Relaxed structures from a DFT study of interstitial Mn in Al2O3 (R-3c)

They can include metastable forms and reference structures, such as a clean host or a free molecule. Learned potentials proposed many of the starting structures, and made any amorphous part.

A periodic cell (Al32MnO48, charge -1, net moment 2 μB), relaxed in DD-RSH-CAM with forces of up to 0.15 eV/Å left:
81
Lattice="-4.7595 -8.2436 0 -9.5189 0 0 -4.7595 -2.7479 -8.6638" pbc="T T T"
Al -9.555 -8.252 -8.416
Al -7.153 -4.155 -8.4
Al -11.918 -4.122 -8.445
Al -14.298 -8.237 -8.322
O -8.926 -4.137 -7.762
O -8.829 -6.767 -7.657
O -6.117 -5.521 -7.674
O -13.365 -9.604 -7.569
O -8.61 -9.622 -7.583
O -11.183 -8.369 -7.56
O -11.015 -5.506 -7.603
O -13.527 -4.229 -7.586
O -6.432 -2.664 -7.561
O -11.203 -2.633 -7.563
O -15.949 -8.36 -7.529
O -13.522 -6.766 -7.55
Al -11.891 -6.877 -6.707
Al -7.161 -6.862 -6.719
Al -4.744 -2.752 -6.747
Al -9.549 -2.7 -6.736
Al -9.537 -5.426 -6.532
Al -11.894 -9.581 -6.264
Al -14.251 -5.516 -6.298
Al -16.676 -9.61 -6.23
O -7.757 -5.298 -6.073
O -7.91 -8.164 -5.464
O -5.406 -4.011 -5.454
O -8.089 -2.661 -5.461
O -10.253 -9.756 -5.414
O -15.025 -9.71 -5.404
O -12.649 -8.128 -5.415
O -15.186 -6.852 -5.398
O -10.473 -6.931 -5.403
O -12.615 -5.609 -5.402
O -10.264 -3.959 -5.425
O -12.823 -2.748 -5.404
Al -7.087 -4.064 -4.892
Al -14.274 -8.254 -4.564
Al -9.495 -8.263 -4.553
Al -11.907 -4.115 -4.564
Mn -8.846 -5.505 -4.425
Al -11.894 -6.9 -4.076
Al -4.761 -2.759 -4.081
Al -9.518 -2.761 -4.042
Al -6.976 -6.79 -3.936
O -6.432 -2.886 -3.288
O -11.025 -8.291 -3.245
O -6.196 -8.257 -3.222
O -13.533 -7.003 -3.221
O -11.188 -5.402 -3.212
O -3.822 -4.121 -3.233
O -11.203 -2.858 -3.242
O -8.799 -1.263 -3.249
O -4.038 -1.284 -3.244
O -8.933 -7.06 -3.086
O -6.26 -5.461 -3.025
O -8.844 -4.021 -2.925
Al -7.155 -1.418 -2.424
Al -2.389 -1.369 -2.395
Al -4.674 -5.507 -2.337
Al -9.597 -5.521 -2.177
Al -7.165 -4.176 -2.027
Al -14.273 -8.258 -1.903
Al -9.562 -8.262 -1.894
Al -11.899 -4.115 -1.919
O -12.635 -8.364 -1.066
O -7.863 -8.372 -1.088
O -12.819 -5.505 -1.068
O -5.501 -4.239 -1.07
O -7.857 -2.638 -1.073
O -3.111 -2.638 -1.095
O -10.444 -1.391 -1.101
O -5.723 -1.398 -1.126
O -10.293 -6.792 -0.988
O -5.466 -6.807 -1.001
O -8.09 -5.517 -1.026
O -10.327 -4.289 -0.963
Al -4.783 -2.76 -0.358
Al -9.512 -2.76 -0.271
Al -11.932 -6.883 -0.192
Al -7.155 -6.892 -0.237

A periodic cell (Al32MnO48, charge -2, net moment 3 μB), relaxed in DD-RSH-CAM:
81
Lattice="-4.7595 -8.2436 0 -9.5189 0 0 -4.7595 -2.7479 -8.6638" pbc="T T T"
Al -9.541 -8.255 -8.406
Al -11.885 -4.114 -8.416
Al -14.265 -8.199 -8.277
Al -7.123 -4.23 -8.279
O -9.075 -3.989 -7.871
O -15.407 -5.65 -7.755
O -8.773 -6.769 -7.698
O -8.618 -9.609 -7.553
O -10.955 -5.509 -7.594
O -13.473 -4.207 -7.563
O -6.414 -2.657 -7.565
O -13.356 -9.588 -7.548
O -11.145 -8.378 -7.523
O -15.946 -8.344 -7.524
O -13.391 -6.8 -7.527
O -11.237 -2.596 -7.543
Al -11.801 -6.871 -6.661
Al -7.122 -6.798 -6.713
Al -9.314 -5.318 -6.678
O -7.518 -4.973 -6.671
Al -4.75 -2.765 -6.72
Al -9.589 -2.649 -6.716
Al -14.186 -5.535 -6.335
Al -16.699 -9.602 -6.213
Al -11.912 -9.584 -6.234
O -8.115 -2.664 -5.451
O -10.281 -9.786 -5.381
O -15.046 -9.675 -5.396
O -12.68 -8.156 -5.364
O -7.909 -8.201 -5.385
O -15.18 -6.845 -5.429
O -12.596 -5.607 -5.379
O -5.438 -4.047 -5.447
O -10.352 -3.856 -5.355
O -12.864 -2.741 -5.38
O -10.548 -7.032 -5.282
Al -7.232 -4.267 -5.109
Al -14.314 -8.235 -4.553
Al -9.52 -8.326 -4.531
Mn -9.201 -5.523 -4.487
Al -11.949 -4.093 -4.541
Al -4.84 -2.806 -4.071
Al -11.916 -6.931 -4.045
Al -7.108 -6.788 -4.014
Al -9.525 -2.76 -4.037
O -11.008 -8.288 -3.187
O -6.216 -8.238 -3.236
O -13.553 -7.003 -3.208
O -11.182 -5.417 -3.186
O -3.846 -4.14 -3.214
O -11.211 -2.855 -3.188
O -6.431 -2.881 -3.211
O -8.81 -1.27 -3.225
O -4.065 -1.309 -3.211
O -8.844 -7.049 -3.079
O -6.341 -5.499 -3.028
O -8.807 -4.069 -2.946
Al -7.157 -1.419 -2.405
Al -2.388 -1.352 -2.357
Al -4.732 -5.525 -2.342
Al -9.573 -5.536 -2.132
Al -7.154 -4.175 -2.047
Al -14.279 -8.252 -1.899
Al -9.544 -8.271 -1.873
Al -11.899 -4.123 -1.899
O -7.847 -8.362 -1.098
O -12.822 -5.516 -1.072
O -5.501 -4.254 -1.076
O -7.837 -2.641 -1.071
O -10.423 -1.385 -1.1
O -5.751 -1.395 -1.135
O -12.644 -8.358 -1.049
O -10.279 -6.81 -0.979
O -5.462 -6.801 -0.995
O -8.074 -5.521 -1
O -10.294 -4.31 -0.988
O -3.103 -2.64 -1.049
Al -4.813 -2.747 -0.407
Al -9.455 -2.762 -0.341
Al -11.926 -6.874 -0.18
Al -7.147 -6.912 -0.22

A periodic cell (Al32MnO48, charge -3, net moment 2 μB), relaxed in DD-RSH-CAM:
81
Lattice="-4.7595 -8.2436 0 -9.5189 0 0 -4.7595 -2.7479 -8.6638" pbc="T T T"
Al -9.543 -8.262 -8.483
Al -7.107 -4.163 -8.446
Al -14.295 -8.279 -8.293
Al -11.863 -4.057 -8.241
O -8.776 -6.803 -7.682
O -10.931 -5.572 -7.664
O -6.361 -2.632 -7.674
O -13.35 -9.623 -7.603
O -8.607 -9.614 -7.599
O -11.157 -8.35 -7.588
O -13.537 -6.745 -7.627
O -6.201 -5.489 -7.571
O -8.771 -4.245 -7.641
O -11.155 -2.584 -7.588
O -15.946 -8.41 -7.549
O -13.542 -4.197 -7.498
Al -11.902 -6.853 -6.757
Al -7.123 -6.912 -6.8
Al -4.763 -2.732 -6.74
Al -9.487 -2.766 -6.607
Al -9.502 -5.536 -6.507
Al -16.64 -9.651 -6.254
Al -11.853 -9.562 -6.342
Al -14.315 -5.487 -6.302
O -10.449 -4.143 -5.741
O -7.923 -2.671 -5.682
O -7.805 -5.718 -5.617
O -15.013 -9.739 -5.462
O -10.234 -9.733 -5.459
O -7.852 -8.188 -5.479
O -12.616 -8.137 -5.451
O -15.165 -6.93 -5.458
O -10.417 -6.888 -5.459
O -12.659 -5.641 -5.471
O -5.531 -4.004 -5.42
O -12.835 -2.764 -5.42
Al -7.296 -4.026 -4.774
Al -14.269 -8.346 -4.582
Al -9.473 -8.294 -4.602
Al -11.876 -4.135 -4.615
Mn -9.279 -5.203 -4.173
Al -11.932 -6.905 -4.113
Al -7.081 -6.894 -4.133
Al -4.817 -2.792 -4.089
Al -9.433 -2.939 -3.524
O -8.696 -7.192 -3.365
O -6.191 -8.308 -3.28
O -10.963 -8.235 -3.278
O -13.558 -7.033 -3.284
O -11.391 -5.402 -3.295
O -3.907 -4.124 -3.257
O -4.044 -1.337 -3.292
O -6.281 -5.554 -3.234
O -11.269 -2.861 -3.199
O -6.425 -2.826 -3.216
O -8.747 -1.247 -3.209
Al -4.732 -5.548 -2.43
Al -2.42 -1.367 -2.431
Al -7.074 -1.343 -2.281
Al -7.203 -4.286 -2.187
Al -9.485 -8.177 -1.998
Al -9.577 -5.259 -2.035
O -8.885 -3.515 -1.975
Al -14.254 -8.253 -1.938
Al -12.005 -4.127 -1.948
O -7.837 -8.366 -1.135
O -12.619 -8.216 -1.118
O -10.237 -6.756 -1.077
O -5.491 -6.793 -1.081
O -12.885 -5.516 -1.107
O -5.53 -4.264 -1.149
O -3.143 -2.63 -1.105
O -10.42 -1.398 -1.095
O -5.561 -1.267 -1.119
O -8.057 -5.54 -0.979
O -10.575 -4.354 -0.826
O -7.64 -2.302 -0.84
Al -9.362 -2.781 -0.406
Al -4.82 -2.743 -0.39
Al -7.143 -6.914 -0.265
Al -11.898 -6.841 -0.25

A periodic cell (Al32MnO48, charge +5), relaxed in DD-RSH-CAM:
81
Lattice="-4.7595 -8.2436 0 -9.5189 0 0 -4.7595 -2.7479 -8.6638" pbc="T T T"
Al -14.276 -8.253 -8.427
Al -11.891 -4.084 -8.423
Al -7.173 -4.099 -8.425
Al -9.523 -8.224 -8.218
O -13.503 -6.742 -7.653
O -6.255 -5.527 -7.654
O -13.344 -9.597 -7.572
O -13.585 -4.175 -7.642
O -8.804 -4.23 -7.571
O -11.188 -2.604 -7.573
O -8.561 -9.571 -7.538
O -11.169 -8.392 -7.536
O -15.904 -8.307 -7.537
O -8.845 -6.717 -7.534
O -11.029 -5.466 -7.534
O -6.404 -2.662 -7.536
Al -11.869 -6.92 -6.806
Al -7.217 -6.852 -6.798
Al -9.527 -2.729 -6.767
Al -4.726 -2.668 -6.8
Al -14.297 -5.491 -6.674
Al -16.645 -9.601 -6.253
Al -11.914 -9.616 -6.251
Al -9.536 -5.459 -6.249
O -10.254 -9.761 -5.406
O -15.024 -9.743 -5.406
O -12.63 -8.052 -5.385
O -7.842 -8.096 -5.412
O -15.02 -6.765 -5.365
O -10.49 -6.829 -5.409
O -7.828 -5.617 -5.385
O -12.838 -5.459 -5.353
O -5.503 -4.224 -5.357
O -10.226 -3.987 -5.402
O -12.877 -2.757 -5.386
O -8.09 -2.704 -5.405
Al -14.263 -8.354 -4.592
Al -9.524 -8.229 -4.571
Al -7.279 -4.057 -4.585
Al -11.805 -4.01 -4.574
Mn -4.764 -5.476 -4.325
Al -11.772 -6.901 -4.064
Al -7.244 -6.945 -4.077
Al -9.526 -2.727 -4.079
Al -4.789 -2.6 -4.059
O -6.173 -8.2 -3.265
O -13.549 -6.731 -3.292
O -6.213 -5.499 -3.296
O -11.224 -5.34 -3.266
O -4.033 -4.19 -3.285
O -6.421 -2.904 -3.264
O -10.961 -8.253 -3.244
O -8.824 -6.969 -3.249
O -8.562 -4.128 -3.241
O -11.209 -2.86 -3.239
O -8.797 -1.194 -3.244
O -4.027 -1.213 -3.243
Al -9.515 -5.498 -2.401
Al -2.405 -1.355 -2.397
Al -7.137 -1.34 -2.398
Al -4.757 -5.468 -1.977
Al -9.524 -8.227 -1.884
Al -11.834 -4.105 -1.851
Al -14.325 -8.289 -1.85
Al -7.182 -4.038 -1.844
O -7.863 -8.353 -1.077
O -12.647 -8.295 -1.113
O -10.247 -6.727 -1.079
O -8.023 -5.491 -1.116
O -10.207 -4.24 -1.117
O -3.148 -2.65 -1.113
O -7.882 -2.565 -1.114
O -10.49 -1.386 -1.113
O -5.707 -1.36 -1.078
O -5.467 -6.784 -1.007
O -12.797 -5.431 -0.997
O -5.548 -4.215 -0.997
Al -9.529 -2.732 -0.432
Al -11.878 -6.858 -0.226
Al -7.161 -6.873 -0.227
Al -4.775 -2.704 -0.223

A periodic cell (Al32MnO48, charge +5, net moment 2 μB), relaxed in DD-RSH-CAM:
81
Lattice="-4.7595 -8.2436 0 -9.5189 0 0 -4.7595 -2.7479 -8.6638" pbc="T T T"
Al -14.267 -8.253 -8.433
Al -11.872 -4.081 -8.416
Al -7.162 -4.097 -8.389
Al -9.497 -8.209 -8.209
O -13.497 -6.741 -7.664
O -6.233 -5.518 -7.657
O -13.569 -4.166 -7.659
O -13.343 -9.597 -7.572
O -11.154 -8.391 -7.563
O -8.797 -4.225 -7.568
O -8.564 -9.578 -7.533
O -15.901 -8.309 -7.541
O -8.822 -6.707 -7.533
O -11.006 -5.465 -7.545
O -6.4 -2.658 -7.539
O -11.17 -2.594 -7.544
Al -11.857 -6.908 -6.805
Al -7.184 -6.844 -6.81
Al -9.511 -2.73 -6.762
Al -4.721 -2.686 -6.771
Al -14.263 -5.472 -6.671
Al -11.887 -9.618 -6.273
Al -16.648 -9.586 -6.23
Al -9.537 -5.443 -6.248
O -10.249 -9.754 -5.408
O -12.57 -8.066 -5.43
O -7.854 -8.073 -5.407
O -15.049 -6.783 -5.386
O -10.468 -6.821 -5.411
O -7.845 -5.57 -5.41
O -12.782 -5.488 -5.382
O -5.509 -4.164 -5.383
O -10.232 -3.954 -5.402
O -12.863 -2.738 -5.384
O -8.103 -2.668 -5.401
O -15.046 -9.662 -5.325
Al -14.139 -8.288 -4.643
Al -9.538 -8.236 -4.566
Al -11.827 -4.023 -4.587
Al -7.261 -4.02 -4.59
Mn -4.776 -5.477 -4.33
Al -11.775 -6.868 -4.073
Al -7.325 -6.819 -4.15
Al -9.55 -2.704 -4.065
Al -4.788 -2.63 -4.069
O -6.364 -8.209 -3.268
O -8.847 -6.956 -3.253
O -13.559 -6.827 -3.308
O -6.289 -5.488 -3.276
O -11.216 -5.336 -3.257
O -4.015 -4.199 -3.257
O -6.423 -2.887 -3.264
O -10.972 -8.244 -3.247
O -8.577 -4.106 -3.248
O -11.229 -2.857 -3.231
O -8.822 -1.155 -3.224
O -4.05 -1.231 -3.232
Al -9.522 -5.484 -2.399
Al -7.106 -1.358 -2.4
Al -2.488 -1.447 -2.319
Al -4.784 -5.515 -1.992
Al -9.536 -8.22 -1.888
Al -11.863 -4.15 -1.871
Al -7.173 -4.064 -1.871
Al -14.212 -8.341 -1.774
O -7.871 -8.371 -1.075
O -12.586 -8.313 -1.073
O -5.496 -6.868 -1.078
O -10.247 -6.731 -1.072
O -8.032 -5.499 -1.116
O -10.227 -4.25 -1.115
O -3.151 -2.684 -1.094
O -7.876 -2.577 -1.129
O -10.488 -1.396 -1.124
O -5.691 -1.369 -1.074
O -12.823 -5.472 -0.994
O -5.545 -4.249 -0.993
Al -9.522 -2.754 -0.432
Al -11.859 -6.852 -0.193
Al -7.16 -6.88 -0.237
Al -4.779 -2.723 -0.218

A periodic cell (Al32MnO48, charge +5, net moment 2 μB), relaxed in DD-RSH-CAM with forces of up to 0.20 eV/Å left:
81
Lattice="-4.7595 -8.2436 0 -9.5189 0 0 -4.7595 -2.7479 -8.6638" pbc="T T T"
Al -9.38 -8.252 -8.533
Al -11.926 -4.122 -8.44
Al -7.121 -4.131 -8.442
Al -14.266 -8.236 -8.197
O -8.724 -6.752 -7.676
O -8.812 -4.189 -7.668
O -8.58 -9.603 -7.596
O -11.063 -8.199 -7.586
O -11.005 -5.53 -7.647
O -13.56 -4.24 -7.579
O -11.171 -2.673 -7.551
O -6.435 -2.593 -7.591
O -13.295 -9.597 -7.52
O -15.92 -8.399 -7.531
O -13.568 -6.731 -7.518
O -6.249 -5.483 -7.54
Al -7.112 -6.92 -6.779
Al -9.517 -2.718 -6.79
Al -4.764 -2.732 -6.786
Al -11.982 -6.749 -6.675
Al -9.505 -5.498 -6.677
Al -14.316 -5.463 -6.252
Al -11.976 -9.709 -6.173
Al -16.671 -9.621 -6.249
O -10.293 -9.702 -5.487
O -15.004 -9.772 -5.413
O -12.581 -8.11 -5.422
O -7.873 -8.089 -5.402
O -15.242 -6.847 -5.406
O -10.303 -6.785 -5.397
O -12.618 -5.61 -5.367
O -8.027 -5.517 -5.387
O -10.27 -4.189 -5.385
O -5.482 -3.982 -5.416
O -8.126 -2.805 -5.373
O -12.863 -2.711 -5.416
Al -9.508 -8.351 -4.602
Al -14.288 -8.242 -4.571
Al -12.011 -4.062 -4.592
Al -7.061 -4.077 -4.575
Mn -9.532 -5.494 -4.321
Al -7.045 -6.918 -4.071
Al -4.765 -2.757 -4.089
Al -9.547 -2.642 -4.058
Al -11.983 -6.949 -4.03
O -10.943 -8.237 -3.267
O -13.583 -6.995 -3.251
O -8.782 -6.809 -3.271
O -11.025 -5.489 -3.255
O -6.449 -5.366 -3.265
O -8.754 -4.213 -3.257
O -3.806 -4.141 -3.259
O -11.176 -2.904 -3.269
O -6.444 -2.881 -3.259
O -8.781 -1.239 -3.256
O -4.047 -1.233 -3.272
O -6.204 -8.269 -3.25
Al -4.759 -5.512 -2.451
Al -7.159 -1.382 -2.406
Al -2.377 -1.375 -2.422
Al -9.491 -5.509 -1.974
Al -14.276 -8.252 -1.897
Al -9.564 -8.304 -1.896
Al -11.894 -4.084 -1.888
Al -7.078 -4.127 -1.875
O -12.614 -8.374 -1.085
O -7.891 -8.356 -1.14
O -5.48 -6.745 -1.081
O -12.757 -5.524 -1.133
O -5.438 -4.263 -1.124
O -7.892 -2.672 -1.113
O -3.098 -2.613 -1.131
O -10.454 -1.379 -1.079
O -5.719 -1.406 -1.126
O -10.197 -6.815 -0.993
O -7.993 -5.47 -0.957
O -10.269 -4.247 -0.986
Al -4.749 -2.743 -0.446
Al -7.13 -6.968 -0.289
Al -11.877 -6.912 -0.227
Al -9.519 -2.726 -0.225

A periodic cell (Al32MnO48, charge +1, net moment 4 μB), relaxed in DD-RSH-CAM with forces of up to 0.19 eV/Å left:
81
Lattice="-4.7595 -8.2436 0 -9.5189 0 0 -4.7595 -2.7479 -8.6638" pbc="T T T"
Al -9.523 -8.256 -8.433
Al -11.904 -4.114 -8.434
Al -7.127 -4.122 -8.433
Al -14.278 -8.244 -8.299
O -13.351 -9.623 -7.558
O -8.598 -9.613 -7.579
O -15.935 -8.358 -7.558
O -11.172 -8.366 -7.587
O -13.548 -6.751 -7.558
O -8.772 -6.75 -7.626
O -10.98 -5.517 -7.626
O -6.206 -5.495 -7.587
O -13.542 -4.235 -7.579
O -8.805 -4.221 -7.625
O -11.177 -2.628 -7.588
O -6.415 -2.641 -7.579
Al -11.904 -6.89 -6.736
Al -7.121 -6.867 -6.737
Al -4.759 -2.75 -6.747
Al -9.532 -2.735 -6.737
Al -9.52 -5.496 -6.529
Al -16.664 -9.614 -6.254
Al -11.899 -9.626 -6.254
Al -14.271 -5.494 -6.254
O -10.465 -6.961 -5.451
O -7.777 -5.587 -5.451
O -10.314 -3.947 -5.453
O -10.258 -9.76 -5.417
O -15.008 -9.714 -5.412
O -12.643 -8.145 -5.412
O -7.869 -8.12 -5.413
O -15.184 -6.879 -5.412
O -12.614 -5.617 -5.413
O -5.46 -4.009 -5.418
O -8.073 -2.757 -5.413
O -12.838 -2.726 -5.418
Al -9.515 -8.319 -4.578
Al -14.278 -8.245 -4.568
Al -11.964 -4.09 -4.579
Al -7.078 -4.084 -4.578
Mn -9.518 -5.497 -4.33
Al -11.959 -6.911 -4.085
Al -7.073 -6.905 -4.084
Al -9.521 -2.676 -4.085
Al -4.759 -2.749 -4.095
O -3.854 -4.115 -3.251
O -11.168 -2.874 -3.25
O -6.394 -2.849 -3.251
O -4.03 -1.281 -3.251
O -6.199 -8.269 -3.245
O -10.964 -8.237 -3.25
O -13.577 -6.986 -3.245
O -8.722 -7.049 -3.21
O -11.261 -5.408 -3.212
O -6.423 -5.377 -3.25
O -8.571 -4.032 -3.212
O -8.779 -1.235 -3.246
Al -4.766 -5.5 -2.409
Al -7.138 -1.369 -2.409
Al -2.373 -1.381 -2.409
Al -9.518 -5.499 -2.133
Al -9.505 -8.259 -1.926
Al -14.278 -8.244 -1.916
Al -11.917 -4.128 -1.927
Al -7.133 -4.104 -1.927
O -12.622 -8.354 -1.084
O -7.86 -8.367 -1.076
O -5.495 -6.759 -1.084
O -12.831 -5.499 -1.076
O -5.489 -4.244 -1.105
O -7.865 -2.629 -1.076
O -3.102 -2.637 -1.105
O -10.439 -1.381 -1.084
O -5.687 -1.371 -1.105
O -10.233 -6.774 -1.038
O -8.057 -5.477 -1.038
O -10.266 -4.244 -1.037
Al -4.759 -2.75 -0.364
Al -11.911 -6.872 -0.23
Al -7.133 -6.881 -0.23
Al -9.514 -2.739 -0.229

A periodic cell (Al32MnO48, charge -1, net moment 4 μB), relaxed in DD-RSH-CAM with forces of up to 0.15 eV/Å left:
81
Lattice="-4.7595 -8.2436 0 -9.5189 0 0 -4.7595 -2.7479 -8.6638" pbc="T T T"
Al -9.542 -8.248 -8.404
Al -11.891 -4.112 -8.423
Al -14.26 -8.217 -8.293
Al -7.152 -4.224 -8.216
O -9.044 -4.009 -7.876
O -8.765 -6.753 -7.694
O -15.475 -5.624 -7.744
O -10.972 -5.514 -7.606
O -13.49 -4.217 -7.569
O -11.231 -2.598 -7.552
O -13.353 -9.602 -7.531
O -8.613 -9.592 -7.543
O -11.154 -8.386 -7.531
O -15.936 -8.344 -7.531
O -13.43 -6.791 -7.536
O -6.422 -2.664 -7.538
Al -7.098 -6.796 -6.756
Al -11.827 -6.886 -6.679
Al -9.365 -5.323 -6.71
Al -4.744 -2.762 -6.722
Al -9.597 -2.657 -6.722
O -7.573 -4.981 -6.525
Al -14.193 -5.531 -6.321
Al -16.706 -9.565 -6.217
Al -11.927 -9.621 -6.212
O -10.278 -9.797 -5.384
O -15.051 -9.682 -5.397
O -12.698 -8.171 -5.369
O -7.916 -8.095 -5.395
O -15.207 -6.827 -5.426
O -12.592 -5.615 -5.388
O -5.414 -4.053 -5.426
O -10.315 -3.891 -5.391
O -12.847 -2.723 -5.388
O -8.117 -2.734 -5.389
O -10.563 -7.071 -5.295
Al -7.155 -4.298 -4.941
Al -14.332 -8.224 -4.552
Al -11.946 -4.091 -4.559
Al -9.533 -8.356 -4.525
Mn -9.352 -5.584 -4.521
Al -4.815 -2.803 -4.069
Al -11.933 -6.95 -4.05
Al -7.12 -6.789 -3.972
Al -9.526 -2.725 -4.035
O -11.005 -8.29 -3.188
O -6.221 -8.235 -3.236
O -13.557 -6.999 -3.214
O -11.164 -5.419 -3.206
O -3.827 -4.134 -3.223
O -11.195 -2.859 -3.208
O -6.433 -2.9 -3.242
O -8.81 -1.255 -3.22
O -4.049 -1.304 -3.224
O -8.828 -7.042 -3.095
O -6.325 -5.457 -3.057
O -8.744 -4.084 -3.047
Al -7.157 -1.422 -2.412
Al -4.714 -5.52 -2.346
Al -2.377 -1.353 -2.336
Al -9.54 -5.518 -2.144
Al -7.138 -4.163 -2.008
Al -14.274 -8.251 -1.891
Al -9.54 -8.263 -1.87
Al -11.886 -4.119 -1.91
O -7.854 -8.354 -1.095
O -12.809 -5.51 -1.077
O -5.493 -4.253 -1.079
O -7.846 -2.647 -1.082
O -3.096 -2.64 -1.061
O -10.42 -1.377 -1.099
O -5.747 -1.399 -1.148
O -12.636 -8.356 -1.049
O -10.261 -6.791 -0.986
O -5.461 -6.79 -1.001
O -8.059 -5.514 -1.008
O -10.267 -4.287 -1.016
Al -4.797 -2.744 -0.44
Al -9.468 -2.747 -0.316
Al -11.92 -6.874 -0.19
Al -7.137 -6.915 -0.212

A periodic cell (Al32MnO48, charge -3), relaxed in DD-RSH-CAM with forces of up to 0.10 eV/Å left:
81
Lattice="-4.7595 -8.2436 0 -9.5189 0 0 -4.7595 -2.7479 -8.6638" pbc="T T T"
Al -9.526 -8.257 -8.454
Al -7.096 -4.196 -8.42
Al -11.931 -4.125 -8.352
Al -14.309 -8.246 -8.345
O -13.378 -9.604 -7.652
O -13.562 -6.73 -7.651
O -6.36 -2.638 -7.69
O -8.59 -9.633 -7.6
O -11.18 -8.327 -7.604
O -8.795 -6.82 -7.628
O -10.973 -5.546 -7.607
O -8.787 -4.277 -7.618
O -15.928 -8.434 -7.511
O -6.314 -5.503 -7.485
O -13.53 -4.182 -7.499
O -11.154 -2.654 -7.548
Al -11.959 -6.829 -6.761
Al -4.762 -2.73 -6.762
Al -7.174 -6.936 -6.657
Al -9.462 -2.771 -6.711
Al -11.85 -9.459 -6.359
Al -9.573 -5.598 -6.394
Al -14.339 -5.471 -6.387
Al -16.636 -9.664 -6.224
O -7.94 -2.545 -5.748
O -10.312 -4.107 -5.573
O -10.242 -9.724 -5.477
O -7.896 -8.261 -5.453
O -12.678 -8.085 -5.462
O -15.205 -6.843 -5.471
O -8.062 -5.842 -5.491
O -12.643 -5.613 -5.453
O -10.483 -6.942 -5.438
O -5.481 -3.962 -5.431
O -12.814 -2.773 -5.402
O -14.986 -9.75 -5.348
Al -7.139 -3.68 -4.746
Al -9.489 -8.319 -4.592
Al -14.36 -8.135 -4.555
Al -11.877 -4.156 -4.611
Al -11.893 -6.923 -4.12
Mn -9.005 -4.66 -4.093
Al -4.703 -2.825 -4.086
Al -7.368 -6.48 -3.91
Al -9.553 -2.553 -3.854
O -11.002 -8.309 -3.266
O -11.142 -5.427 -3.287
O -3.781 -4.17 -3.256
O -11.269 -2.841 -3.275
O -6.354 -2.801 -3.268
O -6.201 -8.241 -3.22
O -8.843 -7.281 -3.202
O -13.501 -6.972 -3.246
O -4.04 -1.383 -3.244
O -8.731 -1.125 -3.224
O -6.154 -5.5 -3.146
Al -7.369 -4.352 -2.37
O -9.072 -3.506 -2.414
Al -2.393 -1.359 -2.424
Al -9.501 -5.726 -2.262
Al -4.662 -5.511 -2.34
Al -7.105 -1.399 -2.33
Al -9.52 -8.366 -1.93
Al -14.258 -8.235 -1.919
Al -11.899 -4.155 -1.937
O -7.845 -8.418 -1.097
O -12.611 -8.327 -1.054
O -10.259 -6.885 -1.071
O -12.779 -5.555 -1.093
O -5.393 -4.285 -1.084
O -3.089 -2.669 -1.091
O -10.407 -1.45 -1.117
O -5.631 -1.39 -1.067
O -5.457 -6.804 -1.037
O -8.084 -5.544 -1.01
O -7.712 -2.499 -0.964
O -10.456 -4.425 -0.882
Al -9.401 -2.947 -0.731
Al -7.142 -6.916 -0.264
Al -4.759 -2.804 -0.3
Al -11.89 -6.897 -0.202

A periodic cell (Al32MnO48, net moment 3 μB), relaxed in DD-RSH-CAM with forces of up to 0.10 eV/Å left:
81
Lattice="-4.7595 -8.2436 0 -9.5189 0 0 -4.7595 -2.7479 -8.6638" pbc="T T T"
Al -9.524 -8.255 -8.433
Al -11.901 -4.115 -8.427
Al -7.125 -4.121 -8.432
Al -14.271 -8.242 -8.325
O -13.353 -9.624 -7.571
O -8.6 -9.617 -7.581
O -15.929 -8.359 -7.573
O -11.177 -8.37 -7.595
O -13.539 -6.752 -7.567
O -8.77 -6.754 -7.619
O -10.965 -5.509 -7.612
O -6.192 -5.498 -7.598
O -13.541 -4.232 -7.576
O -8.794 -4.219 -7.612
O -11.179 -2.622 -7.591
O -6.41 -2.639 -7.581
Al -11.895 -6.888 -6.723
Al -7.105 -6.874 -6.736
Al -9.534 -2.732 -6.724
Al -4.76 -2.75 -6.735
Al -9.483 -5.492 -6.486
Al -16.661 -9.621 -6.25
Al -11.899 -9.621 -6.253
Al -14.267 -5.495 -6.247
O -10.508 -7.008 -5.451
O -7.697 -5.62 -5.472
O -10.254 -9.752 -5.417
O -15.007 -9.696 -5.415
O -12.65 -8.153 -5.415
O -7.858 -8.136 -5.428
O -15.157 -6.893 -5.417
O -12.618 -5.612 -5.417
O -5.472 -4.006 -5.419
O -10.348 -3.877 -5.446
O -12.843 -2.732 -5.415
O -8.07 -2.747 -5.429
Al -9.506 -8.29 -4.572
Al -14.267 -8.246 -4.567
Al -11.946 -4.096 -4.563
Al -7.121 -4.103 -4.585
Mn -9.518 -5.497 -4.33
Al -11.916 -6.892 -4.078
Al -7.091 -6.899 -4.101
Al -9.531 -2.704 -4.09
Al -4.77 -2.749 -4.096
O -6.194 -8.263 -3.249
O -10.967 -8.247 -3.235
O -8.688 -7.119 -3.218
O -13.565 -6.989 -3.244
O -11.341 -5.375 -3.192
O -6.419 -5.382 -3.246
O -3.881 -4.102 -3.246
O -8.528 -3.985 -3.212
O -11.179 -2.858 -3.235
O -6.386 -2.842 -3.249
O -4.03 -1.299 -3.248
O -8.783 -1.243 -3.246
Al -4.77 -5.5 -2.416
Al -7.138 -1.373 -2.411
Al -2.376 -1.373 -2.413
Al -9.556 -5.502 -2.176
Al -9.503 -8.263 -1.939
Al -14.277 -8.245 -1.928
Al -11.933 -4.12 -1.927
Al -7.143 -4.106 -1.94
O -12.627 -8.355 -1.082
O -7.858 -8.373 -1.072
O -10.243 -6.776 -1.051
O -5.496 -6.763 -1.087
O -12.845 -5.497 -1.066
O -8.072 -5.486 -1.051
O -5.499 -4.243 -1.096
O -7.86 -2.624 -1.068
O -3.108 -2.635 -1.091
O -10.437 -1.378 -1.083
O -5.684 -1.371 -1.092
O -10.268 -4.241 -1.043
Al -4.766 -2.753 -0.337
Al -11.913 -6.874 -0.231
Al -7.136 -6.88 -0.236
Al -9.513 -2.739 -0.23
